{"compound": "GaAlN2", "space_group": "P3m1", "experimental value": "Al0.5Ga0.5N (alloy, wurtzite, P63mc): hole mobility = 2.7 cm²/(V s) (film, 2.2e+17 carriers per cm³, p-type, Mg-doped, on AlN/sapphire template)", "method": "PBEsol on HSE06 bands with spin–orbit coupling", "mobility of holes parallel to the basal plane at T = 300 K [cm²/Vs]": 50.28, "c-axis hole mobility at 300 K [cm²/Vs]": 20.60, "average μh in the strain plane at 300 K [cm²/Vs]": 50.28, "μh,⊥ (⊥ to strained plane, T = 300 K) [cm²/Vs]": 20.60}
{"compound": "LuN2", "space_group": "Fm-3m", "method": "PBEsol", "density of states N(E) averaged over approximately EF ± 0.2 eV [states/eV per atom]": 1.224, "average band velocity magnitude at EF [10⁵ m/s]": 3.565, "direction-averaged ωp [eV]": 7.130, "direction-averaged ρλ [10⁻¹⁶ Ω m²]": 4.806}
{"compound": "zinc-blende CdTe", "space_group": "F-43m", "experimental value": "Poisson's ratio = 0.4, longitudinal speed of sound = 3.35 km/s (zincblende), transverse speed of sound = 1.7 km/s (zincblende, 300 K), Debye temperature = 158 K", "method": "PBE", "polycrystalline Poisson's ratio ν (Hill average)": 0.329, "polycrystalline longitudinal elastic wave velocity vl [km s⁻¹]": 3.122, "speed of sound (shear waves, polycrystal) [km s⁻¹]": 1.578, "Debye temperature derived from elastic moduli [K]": 159.6}
{"compound": "zinc telluride", "system": "biaxial ε∥ = +0.8%, (001) plane", "experimental value": "unstrained ZnTe (F-43m): volume = 28.22 Å³/atom (diffraction)", "method": "Stillinger-Weber (force field)", "volume [Å³/atom]": 28.6}